| Formula | Space group | System | Method | Result | measured |
|---|---|---|---|---|---|
| Nb2VO5 | Cc, monoclinic | - | r2SCAN+U | calculated density 5.79 g/cm³; E_compound − E_competing phases 55 meV atom⁻¹ | - |
| TeSeO4 | Ima2, orthorhombic | - | AFQMC on cohesion (with the RPA's size correction) | E_coh (AFQMC) 3.55 eV atom⁻¹; proportion of the cohesion energy arising from correlation effects 69 % | - |
| VMn2C | Pnma, orthorhombic | - | r2SCAN | formation enthalpy -0.12 eV atom⁻¹ | - |
| BiOF | I-4, tetragonal | - | r2SCAN | bulk elastic modulus 27 GPa | - |
| CuAu-type NaBi | - | - | HSE06 | calculated band gap 0.00 eV | band gap 0 eV (a metal, no gap) |
| ordered Ba0.5Ca0.5S | C2/m, monoclinic | - | r2SCAN | volume 28.1 Å3/atom | - |
| CoInTeO5 | P-1, triclinic | - | r2SCAN+U+rVV10 | calculated density 6.51 g/cm³; E_compound − E_competing phases 92 meV atom⁻¹ | - |
| AgGeSiTe4 | P2/c, monoclinic | - | r2SCAN+rVV10 | calculated density 5.42 g/cm³; E_compound − E_competing phases 12 meV atom⁻¹; cohesive energy of the solid 3.21 eV atom⁻¹ | - |
| Y2Pt3Si | Pc, monoclinic | nonmagnetic calculation | r2SCAN | calculated density 11.38 g/cm³; cohesive energy of the solid 6.27 eV atom⁻¹; D(E_F) 0.338 per eV per atom | - |
| WTc3C2 | P-6m2, hexagonal | - | r2SCAN | volume 11.6 Å3/atom | - |
| (001) NaCdP surface | P4/nmm, tetragonal | - | r2SCAN | E_vac − E_VBM 2.78 eV | - |
| ZrB8 | R-3m, rhombohedral | - | r2SCAN | formation enthalpy -0.18 eV atom⁻¹ | - |